| Formula | Space group | System | Functional | Remark | Result | experiment |
|---|---|---|---|---|---|---|
| Mo2S3 | P21/m | -1.2% biaxial strain in the (100) plane | GFN1-xTB (tight binding) | doubtful: it relaxed to a cell whose proportions differ from the given one's by over 8% | V/N 18.5 Å^3/atom | unstrained Mo2S3 (P21/m): volume = 16.48 Å³/atom (diffraction) |
| trigonal CrMoN$_2$ | P$\bar{3}$m1 | - | PET-OMat-S (machine-learned potential) | - | V/N 9.3 Å^3/atom | - |
| rocksalt lead monotelluride | - | -1.2% axial strain in the [001] direction | MACE-MPA-0 (machine-learned potential) | - | V/N 35.0 Å^3/atom | unstrained PbTe (Fm-3m): volume = 29.18 Å³/atom (diffraction) |
| tetragonal B$_3$P$_2$As | I$\bar{4}$m2 | +1% axial strain in the [100] direction | LDA | - | calculated band gap 0.91 eV | - |
| Ga3AlP2As2 | Amm2 | -2.4% uniaxial strain along [010] | PBE | - | longest Al–neighbour distance in the first coordination sphere 2.442 Å; average strain perpendicular to the loading direction 0.534 % | - |
| CaCu2ZrSn2 | R3m | - | SevenNet-l3i5 (machine-learned potential) | - | V/N 21.6 Å^3/atom | - |
| GeSiO4 | C2 | at 9 GPa | PBEsol | - | longest Si–neighbour distance in the first coordination sphere 1.630 Å; volume change -21.35 % | - |
| orthorhombic Ga$_3$AlAsP$_2$Sb | Amm2 | - | WC | doubtful: it includes the strain energy of another functional's geometry | energy relative to the Pmm2 ordering -10.42 meV atom⁻¹ | - |
| tetragonal HfNbO6Pb2 | P4/mmm | (001) biaxial strain, ε = +1.5% | LDA | - | DOS near E$_F$ (about ±0.2 eV) 0.376 states/eV per atom | - |
| tetragonal BaMgBiCl | P4/nmm | pressure: 0.5 GPa | MACE-MPA-0 (machine-learned potential) | - | V/N 36.3 Å^3/atom | - |
| Fe2Pt3Pd3 | P4mm | - | SevenNet-l3i5 (machine-learned potential) | - | heat of formation -0.19 eV/atom | - |
| B2 AuZn | - | - | BLYP | - | DOS near E$_F$ (about ±0.2 eV) 0.257 states/eV per atom; Fermi velocity averaged over the Fermi surface 15.23 10⁵ m/s; Voigt–Reuss–Hill shear modulus 8.26 GPa; modulus of elasticity (Hill average) 23.99 GPa; second-order elastic constant C$_{11}$ 87.11 GPa; second-order elastic constant C$_{12}$ 82.70 GPa | C11 = 147.4 GPa (single crystal, experiment), C12 = 126.3 GPa (single crystal, ultrasonic pulse echo) |
| V2SbTe2 | P63/mmc | - | HSE06 | - | max. atomic spin moment m$_s$ 1.954 μB | - |
| tetragonal ScGa$_2$AlO$_6$ | P4/mmm | - | PBE | doubtful: it includes the strain energy of another functional's geometry | heat of formation -1.50 eV/atom | - |
| tetragonal Ca$_2$RuNbO$_6$ | P4/mmm | pressure: 1.5 GPa | PBE | - | V/N 12.5 Å^3/atom | - |
| BaPbZr2O6 | Pmm2 | +1% biaxial strain in the (001) plane | LAK | doubtful | conduction-band effective mass 0.76 mₑ | - |
| HfCrN2 | P-6m2 | - | PBE | - | net magnetization 0.43 μB per atom | - |
| cuprite red copper oxide | - | +1% axial strain in the [111] direction | PBEsol | - | a-axis length 4.233 Å; volumetric mass density 6.268 g/cm³; mean distance to the closest neighbouring atom 1.833 Å; shortest O–neighbor distance in the first coordination shell 1.833 Å; longest O–neighbour distance in the first coordination sphere 1.834 Å; average strain perpendicular to the loading direction -0.484 % | unstrained Cu2O (cubic, Pn-3m): a = 4.26 Å, density = 6 g/cm³ (298 K) |
| L10 NiFe | P4/mmm | - | PBEsol | - | DOS near E$_F$ (about ±0.2 eV) 0.642 states/eV per atom; degree of spin polarisation around E$_F$ -45.72 %; max. atomic spin moment m$_s$ 2.627 μB | Fe0.5Ni0.5 (alloy, Fm-3m): ordered moment = 2.54 μB (single crystal, for Fe, 300 K, disordered, neutron scattering) |
| tetragonal Sr$_2$TiSnO$_6$ | P4/mmm | - | LDA | doubtful | harmonic average of the effective mass of holes over crystal directions 1.099 mₑ | - |
| monoclinic Ta$_2$NbCN$_2$ | Pm | - | r2SCAN | - | V/N 11.7 Å^3/atom | - |
| SnCdO2 | Cmc21 | - | rev-vdW-DF2 | - | conduction-band effective mass 0.24 mₑ | - |
| monoclinic TiVO$_4$ | Pc | [001], [010] shear strain component = +3.38% | LDA | - | net magnetization 0.16 μB per atom | - |
| hexagonal Co$_4$GeBi | P$\bar{6}$m2 | - | LDA | - | net magnetization 0.00 μB per atom | - |
| HfSnTe4 (hafnium tin telluride) | I-4, tetragonal | - | MACE-MPA-0 (machine-learned potential) | - | Voigt–Reuss–Hill shear modulus 6.62 GPa; modulus of elasticity (Hill average) 16.26 GPa; second-order elastic constant C$_{11}$ 16.65 GPa; second-order elastic constant C$_{12}$ 3.64 GPa; second-order elastic constant C$_{13}$ 8.15 GPa; second-order elastic constant C$_{33}$ 17.41 GPa | - |
| cubic Cr$_2$AgTe$_4$ | Fd$\bar{3}$m | (001)-plane biaxial strain: -1% | vdW-DF-cx | - | calculated band gap 0.00 eV | - |
| PbSn9 | C2 | at 1 GPa | r2SCAN | - | electronic density of states at the Fermi level N(E$_F$) 0.384 states/eV per atom | - |
| cubic antiperovskite Ca$_3$SnO | - | +1.5% axial strain in the [001] direction | CHGNet 0.3.0+D3(BJ) (machine-learned potential) | - | V/N 22.2 Å^3/atom | unstrained Ca3SnO (Pm-3m): volume = 22.59 Å³/atom (diffraction) |
| monoclinic Ru$_2$Al$_9$ | P2$_1$/c | - | SevenNet-0 (machine-learned potential) | - | B$_0$ 74 GPa | - |
| monoclinic elemental silicon | C2/m | - | PET-MAD-S 1.6 (machine-learned potential) | - | lowest Γ-point phonon frequency excluding acoustic modes (imaginary reported as negative) 124.4 cm^-1 | - |
| wurtzite GaP | P63mc | - | PBEsol | - | V/N 20.1 Å^3/atom | GaP (F-43m): volume = 20.24 Å³/atom (diffraction) |
| hexagonal Ca$_3$SSe$_2$ | P$\bar{6}$m2 | - | PBE | - | heat of formation -1.99 eV/atom | - |